Simulation summary

Formula & Space group & Case & experimental value & Functional & Result \\
\hline
tetragonal Au2 Ba1 Si2 & I4/mmm, tetragonal & - & - & DFT-r2SCAN & volume 21.3 Å³/atom \\
monoclinic Ba8 Ge3 Pb1 & Pm, monoclinic & - & - & r²SCAN+rVV10 & net moment 0.00 μB/atom \\
G-phase Ti6Ni16Ge7 & - & - & - & DFT-r2SCAN & density 8.01 g/cm³; energy above competing phases 30 meV/atom; cohesive energy 4.97 eV/atom; states at Fermi level 0.59 per eV per atom \\
hexagonal Br2 H1 La1 & P63/mmc, hexagonal & - & - & DFT-HSE06 & calculated band gap 4.89 eV \\
tetragonal Cl2 Fe2 O5 Sr3 & I4/mmm, tetragonal & - & band gap = 2.2 eV (ellipsometry) & r²SCAN+rVV10 & calculated least direct gap 1.84 eV \\
Ba3Sc4O9 & R-3 & - & - & DFT-r2SCAN & density 5.30 g/cm³; energy above competing phases -15 meV/atom; cohesive energy 6.51 eV/atom \\
kappa-Co3AlC & Pm-3m & - & - & DFT-r2SCAN & volume 10.3 Å³/atom \\
CsPb2F5 & I4/mcm & - & - & DFT-PBE & net moment 0.00 μB/atom \\
tetragonal B2 C1 S1 & I-42d, tetragonal & - & - & DFT-r2SCAN & calculated least direct gap 1.63 eV \\
orthorhombic Bi1 K1 Li2 & Pmmn, orthorhombic & - & - & DFT-r2SCAN & density 3.74 g/cm³; energy above competing phases -19 meV/atom; cohesive energy 2.18 eV/atom \\
USiO4 & I41/amd & - & volume = 12.77 Å³/atom (diffraction) & DFT-r2SCAN & volume 12.7 Å³/atom \\
InI & Cmcm & - & - & DFT-HSE06 & calculated least direct gap 1.60 eV \\
orthorhombic CaMoO3 & - & bands: r2scan & - & constrained RPA (on r²SCAN's bands without spin) & repulsion U in the frontier d bands by constrained RPA 3.0 eV; Hund's coupling J in the frontier d bands by constrained RPA 0.30 eV; ratio U/W of the frontier d bands by constrained RPA 0.99; ratio of the cost of moving an electron between two ions to its orbitals' spread by hopping 0.96 \\
K4Al3Si3O12Cl & P-43n & - & - & an optimally tuned hybrid & calculated band gap 9.31 eV \\
monoclinic OsCl5 (osmium pentachloride) & C2/m, monoclinic & - & - & DFT-r2SCAN & energy of formation -0.62 eV/atom \\
tetragonal Pt2 Sc1 W5 & P4/mmm, tetragonal & - & - & DFT-PBE & net moment 0.00 μB/atom \\
tetragonal Cu1 F6 Fe1 Rb2 & I4/mmm, tetragonal & - & - & r²SCAN+U & volume 14.4 Å³/atom \\
tetragonal Co2 Cs1 F7 & I4/mcm, tetragonal & - & - & r²SCAN+U & density 4.25 g/cm³ \\
SrMn2O4 & Ama2 & - & - & DFT-r2SCAN & density 5.26 g/cm³; energy above competing phases 47 meV/atom; cohesive energy 5.21 eV/atom \\
monoclinic Co2 Li1 Mn3 O8 & C2/m, monoclinic & element: Mn & - & PBEsol+U+V (U and V by linear response) & largest moment of an atom by PBEsol+U+V 3.35 μB \\
LiPtAu2O4 & P2/m & - & - & DFT-r2SCAN & calculated band gap 0.00 eV \\
Li4MgN2 & R-3m & - & - & DFT-HSE06 & calculated band gap 3.20 eV \\
KNiBrCl2 & P4/mmm & - & - & r²SCAN linear response, mean field & mean-field Néel temperature by linear response 678 K \\
Sr2MgMn2P2O2 & I4/mmm & u: 6.5, double counting: following, kelvin: 600 & - & PBEsol+DMFT at 600 K with U = 6.5 eV & magnetic ions' share of the states at the poorer edge of the gap by DMFT, taken as 0 if there is no gap or a wide band sets it 40 % \\